| crystal | symmetry | system | method | remark | result | experiment |
|---|---|---|---|---|---|---|
| NaInSe2 | R-3m | - | DFT-r2SCAN | - | volume 24 Å³ per atom | volume = 23.79 Å³/atom (diffraction) |
| Sc₂Cs₃Br₉ | P6₃/mmc | - | DD-r2SCANH with spin-orbit coupling | - | calculated band gap 5.5 eV | - |
| 1T-NiTe₂ | P3̄m1 | - | DFT-PBE | - | density 7.45 g/cm³; cohesive energy 3.41 eV/atom; states at Fermi level 0.56 per eV per atom | density = 7.65 g/cm³ (CdI2 type, powder, pycnometric density, pycnometry) |
| LaAu | Pm-3m | - | DFT-PBE | - | net magnetic moment 0.0 μB per atom | - |
| CdPd₂Dy₅ | I4/mcm | - | DFT-r2SCAN | 4f moments left out; the magnetic order is undecided | net magnetic moment 0.1 μB per atom | - |
| Pt₃Ba₆Ra₂P₃ (101̄1) surface | R3 | - | DFT-r2SCAN | - | surface energy 0.5 J/m² | - |
| Br\|Ge1Si2\|H with 12.5×10¹² electrons per cm² | - | - | VASP (PBE, rigid bands) | - | Stark shift of the gap 101 meV; capacitance-equivalent thickness 1.46 nm | - |
| Cs2Pt3Ge4 | Ibam | (001) surface | r2SCAN+rVV10 | - | surface energy 0.4 J/m² | - |